Relaxed structures from a DFT study of B on Sr's site in SrBi2Ta2O9 (Cmc21)

They can include metastable forms and reference structures, such as a clean host or a free molecule. Learned potentials proposed many of the starting structures, and made any amorphous part.

A periodic cell (BBi16O72Sr7Ta16, charge +1), relaxed in HSE06 with forces of up to 0.33 eV/Å left:
112
Lattice="0 0 -11.1166 0 11.1055 -5.5583 12.5713 -2.7764 0" pbc="T T T"
O 10.633 8.576 -15.701
O 1.675 8.418 -15.451
O 6.249 8.468 -15.164
O 3.923 7.292 -14.186
O 12.558 3.986 -14.125
O 8.643 4.543 -14.144
Ta 10.48 4.179 -13.997
Ta 2.097 6.941 -14.027
Sr 0.045 9.56 -13.847
Bi 7.529 6.749 -13.483
Bi 5.05 9.566 -13.499
Bi 4.981 3.983 -13.446
O 10.497 2.7 -12.789
O 10.63 8.248 -12.847
O 1.718 2.795 -12.658
O 2.061 5.519 -12.733
O 10.852 5.485 -12.617
O 1.746 8.276 -12.636
O 6.23 8.176 -12.368
O 6.268 2.657 -12.332
O 6.288 5.429 -12.33
O 8.664 1.041 -11.426
O 3.917 3.841 -11.373
O 8.645 6.636 -11.404
O 3.94 9.421 -11.374
O 12.56 1.67 -11.253
O 12.565 7.133 -11.268
Ta 10.527 1.322 -11.245
Ta 2.062 4.144 -11.21
Sr 0.027 6.958 -11.204
Ta 10.483 6.968 -11.225
Ta 2.103 9.752 -11.227
Bi 7.457 -1.229 -10.795
Bi 5.029 7.137 -10.757
Bi 5.088 1.576 -10.736
Bi 7.538 4.351 -10.704
B 12.035 -2.492 -10.184
O 10.439 2.92 -10.025
O 10.457 8.473 -10.036
O 2.453 0.047 -9.918
O 2.082 5.661 -9.939
O 1.721 8.411 -9.857
O 1.82 2.877 -9.788
O 10.832 5.668 -9.836
O 10.729 0.168 -9.73
O 6.316 0.132 -9.59
O 6.283 2.919 -9.564
O 6.299 5.715 -9.599
O 6.269 8.442 -9.576
O 0.001 0.958 -9.115
O 12.539 3.979 -8.557
O 8.588 -1.157 -8.451
Ta 2.201 1.407 -8.516
Ta 10.476 4.132 -8.524
Sr 0.028 4.215 -8.479
O 8.651 4.581 -8.548
O 3.902 7.38 -8.493
Sr 0.017 9.759 -8.488
Ta 10.384 -1.298 -8.409
O 3.99 1.758 -8.402
Ta 2.073 6.996 -8.44
Bi 7.477 6.768 -8.01
Bi 5.024 9.521 -7.992
Bi 7.509 1.246 -7.892
Bi 5.012 3.981 -7.887
O 10.445 8.175 -7.279
O 1.924 -0.027 -7.196
O 10.467 2.69 -7.235
O 2.045 5.522 -7.175
O 10.965 -0.1 -7.073
O 1.58 2.693 -7.125
O 10.927 5.527 -7.036
O 1.585 8.358 -7.049
O 6.311 -0.132 -6.793
O 6.28 2.666 -6.763
O 6.287 5.452 -6.796
O 6.287 8.255 -6.81
O 3.879 3.769 -5.859
O 8.68 0.973 -5.832
O 12.546 1.643 -5.783
Ta 10.37 6.85 -5.778
O 3.973 9.319 -5.827
Ta 10.516 1.403 -5.652
Ta 2.04 4.124 -5.699
O 8.581 6.651 -5.71
Ta 2.207 9.76 -5.657
Sr 0.026 1.351 -5.604
Sr 0.027 6.91 -5.648
O 0.014 10.443 -5.436
Bi 5.035 7.102 -5.157
Bi 7.579 -1.159 -5.125
Bi 4.984 1.556 -5.077
Bi 7.484 4.311 -5.116
O 10.462 2.898 -4.459
O 2.102 0.084 -4.404
O 2.06 5.596 -4.41
O 10.885 0.099 -4.281
O 1.68 2.829 -4.316
O 10.881 5.704 -4.309
O 6.302 0.122 -4
O 6.233 2.912 -4.004
O 6.269 5.673 -4.004
O 0 1.155 -3.059
O 8.682 -0.972 -3.006
O 3.891 1.773 -3.019
Ta 10.534 -1.369 -2.852
Ta 2.033 1.421 -2.821
Sr 0.021 4.189 -2.844
Bi 7.597 1.209 -2.338
O 2.123 -0.098 -1.642
O 10.883 -0.046 -1.509
O 6.291 -0.098 -1.225

A periodic cell (BBi16O72Sr7Ta16, net moment 1 μB), relaxed in HSE06 with forces of up to 0.30 eV/Å left:
112
Lattice="0 0 -11.1166 0 11.1055 -5.5583 12.5713 -2.7764 0" pbc="T T T"
O 10.1 8.369 -15.473
O 1.681 8.462 -15.429
O 6.286 8.457 -15.139
O 8.632 4.516 -14.166
O 3.926 7.324 -14.168
O 12.567 3.99 -14.125
Ta 10.472 4.162 -14.032
Ta 2.082 6.962 -14.031
Sr 12.525 6.781 -13.851
Bi 4.968 3.959 -13.452
Bi 7.527 6.747 -13.48
Bi 5.027 9.547 -13.462
O 10.645 8.305 -12.751
O 10.517 2.747 -12.734
O 2.061 5.501 -12.748
O 1.681 2.731 -12.619
O 10.818 5.504 -12.64
O 1.703 8.271 -12.617
O 6.236 8.17 -12.361
O 6.281 2.651 -12.346
O 6.298 5.412 -12.333
O 8.659 1.081 -11.423
O 3.922 3.8 -11.416
O 8.628 6.647 -11.386
O 3.928 9.405 -11.405
Ta 2.051 4.115 -11.266
O 12.563 7.132 -11.261
Ta 10.516 1.367 -11.221
Sr 12.561 4.179 -11.214
O 0 4.443 -11.237
Ta 10.467 6.975 -11.225
Ta 2.076 9.736 -11.249
Bi 7.487 -1.232 -10.774
Bi 5.105 1.575 -10.776
Bi 7.527 4.351 -10.709
Bi 5.028 7.121 -10.727
B 0.52 0.279 -10.17
O 1.918 0.22 -10.105
O 2.119 5.655 -9.97
O 10.447 8.415 -9.958
O 10.469 2.886 -9.939
O 10.843 5.634 -9.857
O 10.727 0.102 -9.792
O 1.73 8.423 -9.845
O 1.844 2.925 -9.734
O 6.333 0.144 -9.607
O 6.264 2.925 -9.592
O 6.304 5.704 -9.587
O 6.268 8.463 -9.59
O 12.548 -1.811 -9.114
O 0.008 6.752 -8.555
Ta 10.366 -1.37 -8.518
Sr 12.563 1.438 -8.496
O 8.66 4.601 -8.511
Ta 2.092 6.931 -8.521
O 3.924 7.374 -8.524
Sr -0.001 9.756 -8.499
O 8.58 -1.025 -8.385
Ta 2.182 1.499 -8.426
O 3.988 1.629 -8.448
Ta 10.502 4.211 -8.449
Bi 7.536 6.735 -7.957
Bi 5.086 9.531 -8.027
Bi 7.526 1.198 -7.914
Bi 5.022 3.991 -7.881
O 1.925 -0.051 -7.25
O 10.502 2.746 -7.17
O 2.07 5.506 -7.182
O 10.415 8.24 -7.192
O 10.989 -0.08 -7.128
O 1.583 2.69 -7.075
O 10.974 5.588 -7.05
O 1.614 8.313 -7.039
O 6.304 -0.132 -6.781
O 6.264 2.654 -6.775
O 6.273 5.433 -6.806
O 6.304 8.262 -6.79
O 8.682 0.965 -5.841
O 3.887 3.751 -5.849
O 0.003 4.419 -5.766
O 8.587 6.527 -5.823
Ta 2.193 9.639 -5.793
Ta 10.532 1.343 -5.704
Sr 12.556 4.137 -5.659
Ta 2.047 4.175 -5.68
Ta 10.359 6.977 -5.66
O 3.986 9.419 -5.719
Sr 12.558 -1.427 -5.611
O 12.536 7.663 -5.425
Bi 7.593 -1.161 -5.143
Bi 4.99 1.568 -5.098
Bi 7.504 4.301 -5.132
Bi 5.048 7.113 -5.123
O 2.093 0.101 -4.434
O 10.482 2.819 -4.411
O 2.085 5.633 -4.407
O 10.891 0.051 -4.318
O 1.678 2.856 -4.277
O 10.882 5.638 -4.332
O 6.307 0.106 -3.997
O 6.242 2.898 -4.013
O 6.289 5.683 -4.029
O 12.551 -1.628 -3.054
O 8.678 -0.954 -3.019
O 3.899 1.79 -3.001
Ta 2.032 1.419 -2.875
Sr 0.006 4.192 -2.859
Ta 10.536 -1.353 -2.827
Bi 7.626 1.198 -2.358
O 2.111 -0.134 -1.682
O 10.868 0.02 -1.544
O 6.329 -0.1 -1.238

A periodic cell (BBi16O72Sr7Ta16, charge -1), relaxed in HSE06 with forces of up to 0.50 eV/Å left:
112
Lattice="0 0 -11.1166 0 11.1055 -5.5583 12.5713 -2.7764 0" pbc="T T T"
O 10.295 8.34 -15.458
O 1.643 8.419 -15.478
O 6.297 8.446 -15.118
O 8.659 4.561 -14.167
O 3.905 7.361 -14.172
O 0 6.732 -14.112
Ta 10.498 4.187 -14.016
Ta 2.074 6.965 -14.016
Sr 12.569 6.962 -13.99
Bi 7.54 6.713 -13.468
Bi 5.036 9.513 -13.464
Bi 4.976 3.936 -13.427
O 1.742 2.837 -12.715
O 10.477 2.784 -12.72
O 2.107 5.562 -12.718
O 10.885 5.553 -12.672
O 1.681 8.329 -12.67
O 10.463 8.304 -12.716
O 6.239 8.148 -12.352
O 6.246 2.622 -12.32
O 6.3 5.386 -12.334
O 8.645 6.542 -11.351
O 3.922 9.332 -11.353
B 12.564 -2.263 -11.289
O 8.665 1.041 -11.349
O 3.901 3.782 -11.34
O 0.002 4.475 -11.333
O 12.567 7.193 -11.309
Ta 10.54 1.345 -11.227
Ta 2.031 4.123 -11.225
Sr 12.569 4.194 -11.232
Ta 10.476 6.973 -11.24
Ta 2.083 9.751 -11.24
Bi 7.527 4.337 -10.696
Bi 5.014 7.138 -10.714
Bi 7.567 -1.191 -10.646
Bi 5.005 1.584 -10.644
O 2.257 0.01 -9.901
O 10.505 2.874 -9.949
O 10.89 5.617 -9.864
O 2.074 5.651 -9.949
O 1.676 8.393 -9.867
O 10.456 8.399 -9.946
O 10.84 0.115 -9.807
O 1.723 2.893 -9.805
O 6.242 2.925 -9.552
O 6.299 5.7 -9.585
O 6.285 8.449 -9.57
O 6.31 0.14 -9.549
O 3.909 1.801 -8.552
O 8.651 4.558 -8.569
O 3.912 7.361 -8.571
Ta 10.517 -1.364 -8.506
O 8.655 -0.953 -8.548
Ta 2.038 1.412 -8.507
Ta 10.491 4.189 -8.469
O -0.001 6.744 -8.493
Ta 2.081 6.969 -8.465
Sr 12.568 6.951 -8.485
O 12.565 -1.64 -8.45
Sr 12.568 1.417 -8.445
Bi 7.49 6.72 -7.975
Bi 5.108 9.54 -7.973
Bi 7.554 1.178 -7.887
Bi 4.975 3.925 -7.883
O 2.094 -0.026 -7.158
O 10.469 2.749 -7.164
O 2.103 5.527 -7.164
O 10.325 8.235 -7.191
O 10.875 -0.023 -7.086
O 1.688 2.754 -7.089
O 10.896 5.577 -7.062
O 1.667 8.353 -7.061
O 6.329 -0.163 -6.781
O 6.234 2.623 -6.76
O 6.286 5.397 -6.789
O 6.271 8.169 -6.815
O 8.645 1.005 -5.769
O 12.568 1.648 -5.777
O 3.913 3.769 -5.774
Sr 12.567 -1.391 -5.684
Ta 10.501 1.366 -5.676
Ta 2.068 4.141 -5.674
Sr 12.569 4.15 -5.681
O 8.534 6.526 -5.726
Ta 10.301 6.933 -5.675
O 12.565 7.527 -5.724
O 4.036 9.33 -5.735
Ta 2.262 9.712 -5.678
Bi 7.599 -1.171 -5.112
Bi 4.99 1.548 -5.087
Bi 7.482 4.284 -5.134
Bi 5.076 7.097 -5.142
O 2.103 0.07 -4.388
O 10.495 2.847 -4.397
O 2.075 5.622 -4.395
O 10.926 5.643 -4.357
O 10.9 0.049 -4.318
O 1.665 2.823 -4.316
O 6.306 0.105 -3.984
O 6.229 2.89 -3.988
O 6.292 5.66 -3.998
O 12.565 -1.651 -3.051
O 8.679 -0.971 -3.047
O 3.889 1.778 -3.034
Sr 12.569 1.419 -2.88
Ta 10.526 -1.366 -2.836
Ta 2.033 1.411 -2.836
Bi 7.582 1.194 -2.3
O 2.223 -0.097 -1.635
O 10.825 0.059 -1.595
O 6.356 -0.162 -1.225

A periodic cell (BBi16O72Sr7Ta16, net moment 1 μB), relaxed in HSE06 with forces of up to 0.11 eV/Å left:
112
Lattice="0 0 -11.1166 0 11.1055 -5.5583 12.5713 -2.7764 0" pbc="T T T"
O 1.68 8.417 -15.463
O 10.14 8.391 -15.501
O 6.27 8.463 -15.155
O 8.647 4.532 -14.158
O 3.921 7.313 -14.19
O 0.003 6.747 -14.138
Ta 10.489 4.178 -14.025
Ta 2.084 6.955 -14.028
Sr 0.001 9.632 -13.938
Bi 4.982 3.969 -13.453
Bi 7.534 6.738 -13.487
Bi 5.038 9.546 -13.477
O 10.639 8.301 -12.764
O 1.724 2.808 -12.677
O 10.52 2.751 -12.74
O 2.073 5.528 -12.74
O 10.861 5.517 -12.656
O 1.716 8.291 -12.656
O 6.231 8.162 -12.367
O 6.266 2.643 -12.342
O 6.305 5.411 -12.337
O 8.654 1.076 -11.412
O 3.925 3.828 -11.393
O 8.653 6.62 -11.395
O 3.923 9.395 -11.395
O 0.003 9.916 -11.274
Ta 10.515 1.361 -11.225
Ta 2.062 4.14 -11.223
O 0.006 4.439 -11.245
Sr 0.002 6.96 -11.218
Ta 10.492 6.973 -11.232
Ta 2.079 9.749 -11.232
Bi 7.481 -1.226 -10.766
Bi 5.098 1.581 -10.746
Bi 7.546 4.356 -10.703
Bi 5.033 7.133 -10.737
B 0.003 0.61 -10.467
O 10.475 2.893 -9.959
O 2.11 5.673 -9.959
O 10.464 8.419 -9.971
O 2.425 0.066 -9.947
O 10.865 5.633 -9.862
O 1.712 8.409 -9.86
O 10.714 0.112 -9.783
O 1.853 2.893 -9.78
O 6.319 0.139 -9.592
O 6.277 2.93 -9.58
O 6.315 5.716 -9.599
O 6.268 8.458 -9.586
O 0.002 0.94 -9.119
Ta 10.352 -1.359 -8.501
Ta 2.214 1.417 -8.504
Sr 0 4.19 -8.496
Ta 10.502 4.201 -8.459
O 8.661 4.596 -8.542
O 0 6.743 -8.541
Ta 2.079 6.981 -8.457
O 3.915 7.387 -8.514
Sr 0.001 9.762 -8.464
O 8.565 -1.042 -8.382
O 4.008 1.734 -8.397
Bi 7.53 6.737 -7.972
Bi 5.059 9.518 -7.997
Bi 7.528 1.208 -7.897
Bi 5.018 3.97 -7.889
O 1.94 -0.03 -7.21
O 10.484 2.735 -7.186
O 2.081 5.51 -7.189
O 10.43 8.227 -7.206
O 10.977 -0.085 -7.128
O 1.592 2.687 -7.129
O 10.956 5.58 -7.052
O 1.611 8.354 -7.051
O 6.298 -0.131 -6.781
O 6.275 2.658 -6.761
O 6.289 5.432 -6.805
O 6.31 8.246 -6.8
O 3.886 3.749 -5.855
O 8.68 0.965 -5.837
O 12.57 1.641 -5.792
O 8.58 6.53 -5.8
O 3.992 9.316 -5.806
Ta 10.528 1.359 -5.695
Ta 2.044 4.134 -5.696
Sr 0 6.922 -5.67
Ta 10.348 6.961 -5.671
Ta 2.223 9.738 -5.675
Sr 0 1.353 -5.633
O 12.567 7.646 -5.384
Bi 7.592 -1.165 -5.132
Bi 4.994 1.559 -5.096
Bi 7.502 4.305 -5.137
Bi 5.049 7.104 -5.148
O 2.108 0.089 -4.415
O 10.487 2.825 -4.417
O 2.081 5.6 -4.419
O 10.9 0.052 -4.321
O 1.676 2.826 -4.321
O 10.889 5.638 -4.343
O 6.316 0.119 -4.001
O 6.236 2.904 -4.007
O 6.294 5.675 -4.02
O -0.001 1.155 -3.053
O 8.68 -0.967 -3.023
O 3.894 1.781 -3.014
Sr 0.003 4.194 -2.863
Ta 10.537 -1.354 -2.832
Ta 2.034 1.422 -2.83
Bi 7.601 1.206 -2.347
O 2.127 -0.106 -1.651
O 10.856 0.03 -1.559
O 6.319 -0.11 -1.222

A periodic cell (BBi16O72Sr7Ta16, charge +1), relaxed in DD-RSH-CAM with forces of up to 0.32 eV/Å left:
112
Lattice="0 0 -11.1166 0 11.1055 -5.5583 12.5713 -2.7764 0" pbc="T T T"
O 10.647 8.554 -15.688
O 1.67 8.406 -15.474
O 6.208 8.507 -15.166
O 8.668 4.539 -14.17
O 3.898 7.276 -14.208
O 12.561 4.004 -14.138
Ta 10.497 4.178 -14.004
Ta 2.078 6.936 -14.033
Sr 0.052 9.557 -13.865
Bi 4.987 3.979 -13.385
Bi 7.522 6.736 -13.423
Bi 5.05 9.555 -13.427
O 10.53 2.734 -12.768
O 10.657 8.279 -12.831
O 1.721 2.813 -12.689
O 2.028 5.538 -12.728
O 10.861 5.508 -12.651
O 1.742 8.286 -12.66
O 6.193 8.128 -12.363
O 6.23 2.608 -12.329
O 6.324 5.38 -12.328
O 8.69 1.056 -11.433
O 3.892 3.856 -11.384
O 8.671 6.648 -11.426
O 3.916 9.425 -11.389
Ta 10.547 1.318 -11.251
O 12.564 1.662 -11.276
O 12.57 7.123 -11.292
Ta 2.044 4.141 -11.216
Sr 0.026 6.954 -11.224
Ta 10.502 6.967 -11.236
Ta 2.084 9.753 -11.234
Bi 7.451 -1.22 -10.736
Bi 5.088 1.586 -10.675
Bi 5.025 7.152 -10.69
Bi 7.538 4.352 -10.635
B 12.032 -2.508 -10.174
O 10.482 2.894 -10.001
O 10.503 8.442 -10.019
O 2.42 0.032 -9.913
O 2.049 5.645 -9.934
O 10.845 5.649 -9.872
O 1.71 8.399 -9.882
O 10.758 0.149 -9.764
O 1.796 2.865 -9.814
O 6.347 0.173 -9.591
O 6.252 2.958 -9.565
O 6.335 5.757 -9.597
O 6.24 8.481 -9.571
O 12.565 -1.832 -9.122
O 12.545 3.992 -8.573
O 8.679 4.575 -8.575
O 8.62 -1.152 -8.484
Ta 2.177 1.407 -8.529
Ta 10.499 4.132 -8.531
Sr 0.029 4.224 -8.489
O 3.876 7.387 -8.521
Sr 0.017 9.76 -8.521
Ta 10.407 -1.291 -8.418
O 3.959 1.759 -8.438
Ta 2.052 6.998 -8.449
Bi 7.474 6.761 -7.949
Bi 5.022 9.513 -7.941
Bi 7.512 1.238 -7.831
Bi 5.008 3.968 -7.834
O 10.481 8.205 -7.265
O 1.911 -0.012 -7.194
O 10.504 2.727 -7.215
O 2.015 5.543 -7.172
O 10.972 -0.075 -7.103
O 1.574 2.703 -7.149
O 10.949 5.552 -7.067
O 1.576 8.37 -7.072
O 6.346 -0.175 -6.796
O 6.245 2.63 -6.764
O 6.315 5.414 -6.798
O 6.249 8.216 -6.811
O 3.854 3.78 -5.876
O 8.701 0.984 -5.85
O 12.548 1.632 -5.797
Ta 10.396 6.845 -5.794
O 3.942 9.327 -5.843
Ta 10.531 1.4 -5.66
Ta 2.022 4.123 -5.705
O 8.614 6.64 -5.743
Sr 0.027 6.908 -5.666
Ta 2.182 9.762 -5.663
Sr 0.025 1.353 -5.625
O 0.009 10.435 -5.418
Bi 7.584 -1.155 -5.061
Bi 7.481 4.321 -5.064
Bi 5.027 7.105 -5.096
Bi 4.981 1.556 -5.012
O 2.059 0.064 -4.398
O 10.499 2.865 -4.436
O 2.023 5.579 -4.407
O 10.897 0.079 -4.316
O 1.673 2.818 -4.341
O 10.891 5.686 -4.34
O 6.334 0.157 -3.997
O 6.201 2.944 -3.997
O 6.297 5.707 -4.003
O 0.001 1.176 -3.07
O 8.705 -0.983 -3.034
O 3.868 1.755 -3.04
Ta 10.549 -1.369 -2.861
Sr 0.02 4.198 -2.867
Ta 2.016 1.421 -2.826
Bi 7.589 1.204 -2.279
O 2.085 -0.079 -1.635
O 10.88 -0.016 -1.547
O 6.328 -0.142 -1.221

A periodic cell (BBi16O72Sr7Ta16, net moment 1 μB), relaxed in DD-RSH-CAM with forces of up to 0.20 eV/Å left:
112
Lattice="0 0 -11.1166 0 11.1055 -5.5583 12.5713 -2.7764 0" pbc="T T T"
O 1.671 8.445 -15.465
O 10.135 8.359 -15.473
O 6.248 8.491 -15.143
O 8.658 4.505 -14.194
O 3.899 7.304 -14.2
O 12.557 4.007 -14.133
Ta 10.49 4.159 -14.034
Ta 2.062 6.96 -14.041
Sr 12.526 6.771 -13.867
Bi 4.986 3.962 -13.391
Bi 7.522 6.742 -13.413
Bi 5.023 9.543 -13.391
O 10.659 8.317 -12.754
O 1.693 2.758 -12.655
O 10.543 2.761 -12.739
O 2.028 5.529 -12.735
O 10.82 5.512 -12.664
O 1.698 8.292 -12.649
O 6.192 8.125 -12.357
O 6.245 2.601 -12.339
O 6.337 5.364 -12.328
O 8.684 1.091 -11.424
O 3.902 3.825 -11.417
O 8.65 6.664 -11.402
O 3.904 9.425 -11.414
O 12.565 1.659 -11.267
Ta 2.033 4.117 -11.276
O 12.554 7.119 -11.291
Ta 2.054 9.737 -11.262
Ta 10.537 1.363 -11.224
Sr 12.567 4.175 -11.234
Ta 10.482 6.978 -11.232
Bi 7.481 -1.231 -10.702
Bi 5.109 1.591 -10.715
Bi 7.539 4.362 -10.642
Bi 5.027 7.132 -10.641
B 0.519 0.258 -10.159
O 1.903 0.19 -10.093
O 2.079 5.633 -9.951
O 10.489 8.397 -9.958
O 10.505 2.87 -9.941
O 10.849 5.623 -9.883
O 1.713 8.405 -9.879
O 10.76 0.093 -9.816
O 1.816 2.904 -9.768
O 6.359 0.186 -9.609
O 6.243 2.963 -9.595
O 6.338 5.744 -9.585
O 6.242 8.503 -9.578
O 12.555 -1.838 -9.12
O 0 6.767 -8.57
O 3.897 7.375 -8.556
Ta 10.388 -1.37 -8.53
O 3.954 1.635 -8.48
Sr 0 4.226 -8.507
Ta 10.517 4.213 -8.455
O 8.683 4.591 -8.538
Ta 2.063 6.933 -8.53
Sr 0.004 9.76 -8.531
O 8.612 -1.016 -8.438
Ta 2.155 1.504 -8.44
Bi 5.102 9.523 -7.962
Bi 7.526 1.19 -7.858
Bi 7.534 6.729 -7.896
Bi 5.023 3.977 -7.813
O 10.996 -0.073 -7.154
O 1.904 -0.022 -7.236
O 10.534 2.762 -7.174
O 2.039 5.535 -7.168
O 10.447 8.254 -7.194
O 1.581 2.712 -7.104
O 10.979 5.598 -7.072
O 1.59 8.334 -7.068
O 6.338 -0.176 -6.787
O 6.234 2.615 -6.77
O 6.302 5.402 -6.803
O 6.282 8.22 -6.79
O 8.707 0.964 -5.86
O 3.867 3.775 -5.863
O 12.569 1.628 -5.786
O 8.616 6.541 -5.832
O 3.952 9.404 -5.759
Ta 2.167 9.638 -5.815
Ta 10.546 1.344 -5.708
Sr 12.56 4.13 -5.676
Ta 2.029 4.177 -5.689
Ta 10.38 6.982 -5.664
Sr 12.565 -1.425 -5.626
O 12.54 7.663 -5.413
Bi 7.609 -1.151 -5.074
Bi 7.507 4.312 -5.069
Bi 5.044 7.115 -5.066
Bi 4.994 1.565 -5.028
O 2.044 0.075 -4.422
O 10.517 2.807 -4.412
O 2.035 5.61 -4.391
O 10.894 5.632 -4.359
O 10.9 0.044 -4.346
O 1.671 2.837 -4.309
O 6.332 0.136 -3.994
O 6.219 2.929 -4.004
O 6.312 5.707 -4.017
O 12.546 -1.609 -3.063
O 8.7 -0.962 -3.046
O 3.881 1.766 -3.035
Ta 2.018 1.419 -2.885
Sr 0.016 4.193 -2.881
Ta 10.554 -1.352 -2.829
Bi 7.622 1.195 -2.293
O 2.082 -0.113 -1.675
O 10.86 0.039 -1.575
O 6.37 -0.146 -1.228

A periodic cell (BBi16O72Sr7Ta16, charge -1), relaxed in DD-RSH-CAM with forces of up to 0.45 eV/Å left:
112
Lattice="0 0 -11.1166 0 11.1055 -5.5583 12.5713 -2.7764 0" pbc="T T T"
O 1.634 8.409 -15.503
O 10.334 8.322 -15.447
O 6.26 8.489 -15.121
O 8.685 4.559 -14.185
O 3.879 7.352 -14.197
O 0 6.746 -14.124
Ta 10.517 4.187 -14.021
Ta 2.053 6.963 -14.021
Sr 12.57 6.966 -14.009
Bi 4.977 3.924 -13.372
Bi 7.541 6.703 -13.414
Bi 5.032 9.508 -13.405
O 10.51 2.809 -12.711
O 2.072 5.584 -12.71
O 10.892 5.566 -12.697
O 1.675 8.341 -12.695
O 10.494 8.326 -12.701
O 6.198 8.105 -12.352
O 6.213 2.572 -12.323
O 6.339 5.336 -12.338
O 8.694 1.058 -11.363
O 3.873 3.795 -11.357
O 8.67 6.554 -11.376
O 3.899 9.336 -11.369
B 12.565 -2.272 -11.303
O 0.002 4.464 -11.347
O 12.568 7.184 -11.322
Ta 10.562 1.342 -11.232
Ta 2.012 4.117 -11.229
Sr 12.568 4.189 -11.248
Ta 10.494 6.972 -11.247
Ta 2.064 9.749 -11.246
Bi 5.007 7.149 -10.655
Bi 7.567 -1.186 -10.586
Bi 5.003 1.59 -10.586
Bi 7.531 4.343 -10.639
O 2.22 -0.007 -9.89
O 10.542 2.856 -9.939
O 2.035 5.633 -9.94
O 10.896 5.605 -9.888
O 1.667 8.382 -9.891
O 10.493 8.375 -9.938
O 10.838 0.106 -9.826
O 1.724 2.883 -9.823
O 6.342 0.182 -9.554
O 6.213 2.961 -9.557
O 6.337 5.74 -9.588
O 6.25 8.494 -9.572
O 8.682 -0.968 -8.567
O 3.883 1.79 -8.568
O 8.677 4.554 -8.588
O 3.882 7.355 -8.596
O 12.566 -1.63 -8.455
Ta 10.537 -1.368 -8.511
Ta 2.02 1.407 -8.513
Sr 12.568 1.419 -8.457
O 12.569 3.986 -8.502
Ta 10.511 4.188 -8.477
Ta 2.059 6.968 -8.474
Sr 12.568 6.954 -8.51
Bi 7.487 6.708 -7.922
Bi 5.108 9.534 -7.924
Bi 7.555 1.167 -7.833
Bi 4.971 3.91 -7.83
O 10.5 2.771 -7.156
O 2.067 5.55 -7.156
O 10.351 8.259 -7.182
O 2.068 -0.006 -7.144
O 10.882 -0.01 -7.108
O 1.683 2.765 -7.111
O 10.902 5.592 -7.086
O 1.658 8.369 -7.084
O 6.361 -0.204 -6.785
O 6.204 2.577 -6.768
O 6.321 5.349 -6.796
O 6.228 8.129 -6.824
O 8.67 1.005 -5.787
O 12.567 1.637 -5.789
O 3.887 3.781 -5.795
Sr 12.567 -1.392 -5.698
Ta 10.519 1.364 -5.682
Ta 2.049 4.14 -5.681
Sr 12.569 4.146 -5.698
O 8.559 6.535 -5.742
Ta 10.32 6.931 -5.683
O 12.564 7.529 -5.735
O 4.01 9.337 -5.747
Ta 2.242 9.711 -5.686
Bi 7.606 -1.157 -5.06
Bi 7.486 4.303 -5.076
Bi 5.066 7.115 -5.087
Bi 4.991 1.557 -5.032
O 2.068 0.047 -4.381
O 10.528 2.825 -4.385
O 2.041 5.6 -4.383
O 10.936 5.633 -4.383
O 10.906 0.038 -4.343
O 1.66 2.812 -4.34
O 6.334 0.141 -3.985
O 6.2 2.923 -3.989
O 6.318 5.694 -3.998
O 12.565 -1.636 -3.057
O 8.709 -0.98 -3.069
O 3.862 1.77 -3.051
Sr 12.569 1.42 -2.897
Ta 10.547 -1.367 -2.84
Ta 2.014 1.411 -2.84
Bi 7.593 1.189 -2.241
O 2.198 -0.072 -1.626
O 10.821 0.075 -1.619
O 1.747 2.853 -1.622
O 6.401 -0.206 -1.232
